{"formula": "CrAgS2", "sg": "R3m", "case": "ε_biax = -2% in the (0001) plane", "xc": "PBEsol", "volume [Å³/atom]": 17.0, "expt.": "unstrained CrAgS2 (R3m): volume 18.11 Å³/atom (diffraction)"}
{"formula": "Hf2ZrS6", "sg": "P-3m1", "case": "+1.5% uniaxial strain along [1-100]", "xc": "r2SCAN+D3(BJ)", "volume [Å³/atom]": 22.7}
{"formula": "Ga5Al3Se6S2", "sg": "P3m1", "case": "+2% biaxial strain in the (0001) plane", "xc": "LDA", "hole mass (harmonic mean over directions) [m_e]": 0.191}
{"formula": "monoclinic Ga2O3", "case": "+4.5% biaxial (001) strain at constant perpendicular cell length", "xc": "GFN1-xTB (tight binding)", "energy relative to the unstrained cell [meV/atom]": 36.83, "mean in-plane stress, positive in tension [GPa]": 10.68}
{"formula": "MoWTi2Te8", "sg": "P-6m2", "case": "uniaxially strained by +0.8% along [1-100]", "xc": "optB88-vdW", "density of states within about 0.4 eV of the Fermi level [states/eV per atom]": 0.402}
{"formula": "CsB2C6", "sg": "Amm2", "case": "uniaxially strained by +0.8% along [010]", "xc": "PBE", "calculated band gap [eV]": 0.00}
{"formula": "antifluorite Li2S", "case": "ε_biax = +3.6% in the (110) plane", "xc": "revPBE+D3(BJ)", "volume [Å³/atom]": 14.7, "expt.": "unstrained Li2S (Fm-3m): volume 15.62 Å³/atom (diffraction)"}
{"formula": "SnZnCd", "sg": "P-6m2", "case": "under an applied pressure of 8 GPa", "xc": "PET-OMat-S (machine-learned potential)", "volume [Å³/atom]": 20.0}